Calculated properties

| crystal | symmetry | system | functional | remark | result | measured |
|---|---|---|---|---|---|---|
| Ni4P2Zr | P4_2/mnm | - | DFT (PBE) | - | largest atomic spin magnetic moment 0.000 μB | - |
| S8TaW3 | Pmm2 | - | r2SCAN meta-GGA | - | DOS within ~0.4 eV of E_F 0.230 states/eV per atom | - |
| Ge3Si2Sn | P3m1 | (0001) in-plane biaxial strain of +2% | DFT (PBEsol) | - | (0001) out-of-plane strain -0.802 % | - |
| BeCd3S3Se | R3m | [1-100]–[11-20] shear strain: +1.5% | SevenNet-0 (machine-learned potential) | - | E(ε) − E(0) 0.370 meV atom⁻¹; shearing stress (τ) 0.338 GPa | - |
| ordered In0.5Al0.5As0.5Sb0.5 | Pmm2 | uniaxial strain ε = +2.4% along [001] | DFT (PBEsol) | - | mean atomic volume 28.7 Å³ per atom | - |
| AgCoCu4 | Pm | - | DFT-LDA | - | DOS within ~0.2 eV of E_F 0.598 states/eV per atom; spin polarisation near the Fermi level -50.00 %; largest atomic spin magnetic moment 1.306 μB | - |
| Ba2O9Pb3Sr | Pm | - | vdW-DF-cx | - | DOS within ~0.4 eV of E_F 0.449 states/eV per atom | - |
| W2S3Se | P3m1 | - | GFN1-xTB (tight binding) | - | mean atomic volume 17.4 Å³ per atom | - |
| rutile O2Ta | P4_2/mnm | - | MACE-MPA-0 (machine-learned potential) | - | relative total energy (I41/a phase taken as zero) 18.96 meV atom⁻¹ | - |
| ordered In0.4Ga0.6P | R3m | P = 6 GPa | PBEsol0 | - | computed min. direct gap 2.459 eV | In0.4Ga0.6P (alloy, F-43m): optical gap 1.85 eV (continuous film 3-3.5 nm thick on GaP(111), made by In ion implantation and annealing, optical absorption edge extrapolation) |
| CdI2-type I2Mg | P-3m1 | - | CHGNet 0.3.0+D3(BJ) (machine-learned potential) | - | mean atomic volume 33.2 Å³ per atom | volume 34.18 Å³/atom (150 K, diffraction) |
| rhombohedral KAsF6 | R-3 | +3% uniaxial strain along [11-20], other dimensions held | HSE06@PBE | - | computed min. direct gap 7.249 eV | - |
| C8NbSi7 | P3m1 | - | r2SCAN meta-GGA | - | DOS within ~0.4 eV of E_F 0.116 states/eV per atom | - |
| Sr2MnGaF9 | P21 | - | PBE+U | - | mean atomic volume 14.8 Å³ per atom | - |
| MgZn3O4 | Amm2 | - | r2SCAN meta-GGA | - | harmonic average of the effective mass of holes over crystal directions 0.721 m_0 | - |
| MoTe4Ti | P-6m2 | uniaxial strain ε = -1% along [1-100] | rev-vdW-DF2 | - | mean transverse normal strain 0.336 % | - |
| cubic NSc | - | uniaxial strain ε = -3.6% along [110] | RPBE | - | mean atomic volume 11.5 Å³ per atom | unstrained NSc (Fm-3m): volume 10.94 Å³/atom (diffraction) |
| TaTi2SnSe8 | P2/m | +1.12% shear strain between [100] and [010] | PBE+D3(BJ) | - | average nearest-neighbor distance ⟨d_NN⟩ 2.582 Å; d_min(Sn–first shell) 2.697 Å; distance from tin to the furthest atom in its first coordination sphere 2.726 Å | - |
| Mo4FeCoB4 | P4/m | +1% biaxial strain in the (110) plane | DFT-LDA | - | magnetization M 0.20 μB per atom | - |
| AlFe3Ge | Pm-3m | - | DFT (PBEsol) | - | spin polarisation near the Fermi level -61.45 %; largest atomic spin magnetic moment 2.010 μB | - |
| Y2O3 | P-421c | +2.4% biaxial strain in the (110) plane | r2SCAN meta-GGA | - | electron effective mass 0.53 m_0 | - |
| O6TeW | R-3 | - | PBE0@PBE | - | computed band-gap energy 4.19 eV | - |
| fluorite MgF2 | Fm-3m | -1% uniaxial strain along [110] | vdW-DF-cx | - | lowest ω_opt(Γ) (< 0 if imaginary) 287.9 cm-1 | - |
| SnZnO2 | P4mm | - | optB88-vdW | doubtful: the cell is unstable against strain in DFT | C44 5.88 GPa; Poisson's ratio ν_H in the Hill approximation 0.331 | - |
| BN2Sc | P3m1 | - | DFT (PBEsol) | - | mean atomic volume 9.9 Å³ per atom | - |
| Pb2SnTiO6 | Fm-3m | at 3 GPa | r2SCAN meta-GGA | - | harmonic average of the effective mass of holes over crystal directions 0.559 m_0 | - |
| ordered Mg0.5Zn0.5O | P-4m2 | (001) in-plane biaxial strain of +1.5% | DFT (PBE) | - | (001) out-of-plane strain -2.357 % | - |
| H3KMg | Pm-3m | (001) in-plane biaxial strain of -0.75% | SevenNet-l3i5 (machine-learned potential) | - | E(ε) − E(0) 0.324 meV atom⁻¹; mean in-plane stress (negative in compression) -0.539 GPa | - |
| CsCl-type AuGd | - | P = 4 GPa | CHGNet 0.3.0 (machine-learned potential) | - | mean atomic volume 23.3 Å³ per atom | AuGd (Pm-3m) at ambient pressure: volume 23.35 Å³/atom (diffraction) |
| Sr2ZnTeO6 | C2/m | +1.5% biaxial strain in the (001) plane | PET-MAD-S 1.6+D3(BJ) (machine-learned potential) | - | E(ε) − E(0) 4.490 meV atom⁻¹; mean in-plane stress (negative in compression) 3.759 GPa | - |
| VW2NbS8 | Pmm2 | +0.8% biaxial strain in the (010) plane | PBE+D3(BJ) | - | lattice parameter a 3.216 Å; lattice parameter b 11.92 Å; unit-cell parameter c 5.564 Å; calculated density 5.980 g/cm3; average nearest-neighbor distance ⟨d_NN⟩ 2.399 Å; d_min(S–first shell) 2.368 Å | - |
| CCr2 | P-3m1 | - | DFT (PBEsol) | - | calculated density 6.745 g/cm3; average nearest-neighbor distance ⟨d_NN⟩ 1.936 Å; lattice parameter a 2.798 Å; unit-cell parameter c 4.211 Å; average of the 3 shortest interatomic distances from the Cr site 1.936 Å | - |